FrLi2As (space group Pmmn)
functional: BLYP
remark: doubtful: the gap is so narrow that the bands may be inverted
m_e*: 0.14 m_e

LaPdGa₄ (space group Cmcm, no. 63)
functional: PET-OMat-S (machine-learned potential)
lowest ω_opt(Γ) (< 0 if imaginary): 50.58 cm-1

Mn₂CoO₆ (space group P-31m, no. 162)
functional: r2SCAN-L
maximum atom-resolved spin moment: 2.760 μB

FrHPo (space group Amm2, no. 38)
functional: PBEsol
E_form: -0.46 eV per atom

RhCu2Zn5 (space group C2/m), neutral Zn vacancy (next to 4 Rh and 8 Zn), 32-atom cell, from the pure elements
functional: r2SCAN+D3(BJ)+SOC
remark: doubtful: it includes the strain energy of another functional's geometry
E_f: 1.10 eV

TiSn₄S₅Se₅, Bi_S (site 1 of 5) in a sheet, 1 out of 10
functional: r2SCAN
remark: doubtful
vacuum work function: 4.97 eV

(11-20) Pb₃CdTe₄ surface (space group R-3m, no. 166), slab thickness = 9.0 Å
functional: r2SCAN
EA: 3.83 eV

C40 CrSi₂ (space group P6₂22, no. 180), Sc_Cr, 1 out of 9
functional: r2SCAN
total spin magnetic moment of the cell: 1.031 μB
maximum atom-resolved spin moment: 0.284 μB

HfGeO₄ (space group P-42₁m, no. 113)
functional: MACE-MPA-0 (machine-learned potential)
remark: without LO-TO splitting
highest phonon wavenumber at q = 0 (without LO–TO splitting): 780 cm-1

AgTlSn₂Cl₆ (space group P1, no. 1), Pb_Sn (3-fold site), 1 out of 6
functional: HSE06
calculated max. energy gap near E_F: 3.885 eV
calculated E_gap (HOMO-LUMO): 3.885 eV

Bi₂S₂Se (space group Immm, no. 71)
functional: HSE06
volume: 30.0 Å^3/atom

AuCu3 (space group Pmmm), (110) surface, 8.6 Å film
functional: HSE06
density of states within about 0.2 eV of the Fermi energy: 0.233 states/eV per atom

TiGa₂Al₃ (space group P-4m2, no. 115)
functional: r2SCAN+D3(BJ)-ATM
volume: 16.4 Å^3/atom

(10-10) HfZr₂ surface (space group P6/mmm, no. 191), slab thickness = 12.9 Å
functional: r2SCAN
mean nearest-neighbour distance: 2.934 angstrom
film thickness t from the outermost nuclear positions: 11.47 angstrom
minimum atomic pair distance r_min: 2.837 angstrom

ZrPtIn (space group F-43m, no. 216)
functional: SG4
calculated bandgap energy: 0.00 eV

(110) W₂MoGe₃Si₃ surface (space group I4mm, no. 107), slab thickness = 4.6 Å
functional: PBEsol
E_surf: 2.10 J/m^2

(110) ScPt₂Si surface (space group Cmcm, no. 63), slab thickness = 3.4 Å
functional: LDA
remark: doubtful: it includes the strain energy of another functional's geometry
E_surf: 1.76 J/m^2

(0001) Pd₃Te₂ surface (space group R32, no. 155), slab thickness = 7.9 Å
functional: PET-OMat-S (machine-learned potential)
E_surf: 0.87 J/m^2

InGa3Al2N6 (space group P2), neutral In-on-Ga antisite (site 1 of 2), 24-atom cell, from the pure elements
functional: PBEsol
remark: doubtful: it relaxed to a cell whose proportions differ from the given one's by over 8%
E_f: 1.61 eV

Hf₄NbC₄ (space group I4/m, no. 87), Neᵢ⁰, 36-atom supercell
functional: r2SCAN
density of states within about 0.4 eV of the Fermi energy: 0.327 states/eV per atom

YAl₂In₃Te₆ (space group C2/m, no. 12)
functional: PBEsol
density of states within about 0.4 eV of the Fermi energy: 0.323 states/eV per atom

fergusonite YNbO₄
functional: r2SCAN
length of lattice vector a: 7.071 angstrom
cell length b: 10.98 angstrom
cell length c: 5.089 angstrom
experimental value: a = 7.645, b = 10.999, c = 5.317 Å (structure refinement by Weitzel & Schröcke, on the paper's own axes)

VSe₂, neutral vanadium-on-Se antisite defect in a sheet, supercell of 36 atoms, under vanadium-rich conditions
functional: PBEsol
E_f: 1.92 eV

gamma-Ni, Ga_Ni, 1 out of 27
functional: PBEsol
density of states within about 0.4 eV of the Fermi energy: 1.474 states/eV per atom
spin polarization near E_F: -59.86 %
total spin magnetic moment of the cell: 14.84 μB
maximum atom-resolved spin moment: 0.644 μB